Formula, Symmetry, System, experiment, Functional, Result
TaCu, "P-6m2, hexagonal", -, -, DFT-r2SCAN, volume per atom 15.2 Å3/atom
perovskite SrVO₃, -, -, "shear modulus = 90 GPa, Young's modulus = 224 GPa", DFT-PBEsol, D(E) averaged from about 0.4 eV below to about 0.4 eV above EF 0.317 states/eV per atom; G_VRH 119.3 GPa; modulus of elasticity (Hill average) 298.8 GPa; elastic stiffness c11 356.1 GPa; elastic stiffness c12 123.0 GPa; elastic stiffness c44 121.2 GPa
Ca2Hf2SnCl5, Immm, -, -, PET-OMat-S (machine-learned potential), volume per atom 24.4 Å3/atom
AgIn, P4/mmm, "+1% biaxial strain in the (100) plane, other dimensions held", -, DFT (LDA), D(E) averaged from about 0.2 eV below to about 0.2 eV above EF 0.336 states/eV per atom; average vF 11.83 10⁵ m/s